Crystal	Space group	System	Theory	Remark	Result	lab value
MgGeN2	R3m	-	PET-OMAD-S (machine-learned potential)	-	incompressibility 137 GPa	-
BiTaK₂O₆	No. 123	-	MACE-MPA-0 (machine-learned potential)	-	incompressibility 111 GPa	-
CuC₅N₃H₄S	No. 4	at 6 GPa	hybrid DFT (HSE06)	-	computed band gap 2.35 eV	-
alpha′-FeCo	-	at 12 GPa	DFT (LDA)	-	V/N 10.1 Å³ per atom	FeCo (Pm-3m) at ambient pressure: volume = 11.66 Å³/atom (diffraction)
ordered In₀.₅Al₀.₅P₀.₅Sb₀.₅	No. 160	-2% equibiaxial strain in (0001)	DFT (LDA)	without LO-TO splitting	highest Γ-point phonon frequency 424 1/cm	-
ordered Zr₀.₂₅Ti₀.₇₅N	No. 221	[001] axis strained uniaxially by -1%	DFT (r2SCAN)	-	mean density of states in a window of roughly ±0.2 eV centred on EF 0.404 states/eV per atom	-
ordered Ga₀.₅Al₀.₅P	No. 156	ordered P3m1 structure with 38% unlike-atom pairs	DFT (r2SCAN)	-	V/N 20.6 Å³ per atom	-
Ga₃ScO₆	No. 8	+2% equibiaxial strain in (001)	DFT (PBEsol)	-	E(ε) − E(0) 4.661 meV atom⁻¹; mean in-plane normal stress in the tension-positive convention 3.741 GPa	-
ordered Ga₀.₇₅Al₀.₂₅P₀.₂₅As₀.₇₅	No. 38	[010] axis strained uniaxially by +1.6%	GW (G0W0 from PBE)	-	computed band gap 1.32 eV	-
GeSi₁₃	No. 8	-3% equibiaxial strain in (001)	HSE06@PBE	-	computed band gap 0.73 eV	-
MoSe₂	-	ultrathin sheet	DFT (r2SCAN)	-	IP 5.57 eV	-
AlCuO₂	No. 122	+2.4% biaxial strain parallel to (001), zero out-of-plane strain	DFT (PBEsol)	doubtful	mean density of states in a window of roughly ±0.2 eV centred on EF 0.118 states/eV per atom; E(ε) − E(0) 10.86 meV atom⁻¹	-
Ge₃Sc₂Se₃Te₃	No. 12	uniaxially strained by +1.6% along [001], zero transverse strain	PET-OMat-S (machine-learned potential)	-	E(ε) − E(0) 1.698 meV atom⁻¹; uniaxial stress (tension positive) 1.287 GPa	-
ordered In₀.₅Al₀.₅Sb	No. 156	at the lattice parameters of GaAlSb₂	DFT (PBEsol)	-	mh* (harmonic average over directions) 0.161 m_0	-
PbSi4C5	P3m1	-	DFT (PBEsol)	-	V/N 11.7 Å³ per atom	-
ordered Zr₀.₅Hf₀.₅S₂	No. 115	-	PET-MAD-S 1.6 (machine-learned potential)	-	V/N 20.9 Å³ per atom	-
Cd₃PAs	No. 187	-	SevenNet-l3i5 (machine-learned potential)	-	lowest q = 0 optical phonon frequency ν_opt (minus sign if imaginary) -41.11 1/cm	-
SnTe	-	ultrathin sheet	DFT (LDA)	-	E_vac − E_CBM 3.65 eV	-
Na2YAuF6	Fm-3m	-	PET-MAD-S 1.6 (machine-learned potential)	-	heat of formation -2.72 eV/atom	-
AlGaInP₃	No. 44	+2% equibiaxial strain in (001)	MACE-MPA-0 (machine-learned potential)	-	E(ε) − E(0) 5.965 meV atom⁻¹; mean in-plane normal stress in the tension-positive convention 2.061 GPa	-
HfSi₄C₅	No. 160	-	PET-OMat-S (machine-learned potential)	-	heat of formation -0.13 eV/atom	-
Ni₂CoMn	No. 47	[010] axis strained uniaxially by -0.75%	DFT (PBE)	-	longest Co bond length in the first coordination shell 2.565 Å; average transverse strain 0.309 %	-
ordered HfSn₀.₅Si₀.₅O₄	No. 119	+2% biaxial strain parallel to (100), zero out-of-plane strain	DFT (PBE)	doubtful	mh* (harmonic average over directions) 1.691 m_0; E(ε) − E(0) 11.28 meV atom⁻¹	-
VLi₈O₆	No. 148	-	DFT (PBE)	-	V/N 8.5 Å³ per atom	-
Y2Sc3GaN6	Cm	-	MACE-MPA-0+D3(BJ) (machine-learned potential)	-	V/N 12.1 Å³ per atom	-
RuAs	No. 194	-	MACE-MPA-0 (machine-learned potential)	-	energy difference ΔE with respect to the Pnma phase 131.8 meV atom⁻¹	-
AlIn₂Sb₃	No. 44	-	GLLB-SC	-	computed minimum direct energy gap 0.648 eV	-
NaCo5O3F5	Cm	+3% uniaxial strain along [010]	DFT (PBE)	not the ground state	magnetization M 1.07 μB per atom	-
Mn₂CoFe	No. 216	-1% equibiaxial strain in (111)	MACE-MPA-0 (machine-learned potential)	-	E(ε) − E(0) 2.171 meV atom⁻¹; mean in-plane normal stress in the tension-positive convention -3.235 GPa	-
hexagonal-diamond Ge	-	-	SevenNet-l3i5 (machine-learned potential)	-	lowest q = 0 optical phonon frequency ν_opt (minus sign if imaginary) 65.70 1/cm	-
ordered Zr₀.₅Ti₀.₅PdSi₂	No. 6	+1% equibiaxial strain in (100)	DFT (r2SCAN)	-	V/N 15.9 Å³ per atom	-
RhRu₁₁	No. 38	-	r2SCAN+D3(BJ)	-	mean density of states in a window of roughly ±0.4 eV centred on EF 0.792 states/eV per atom	-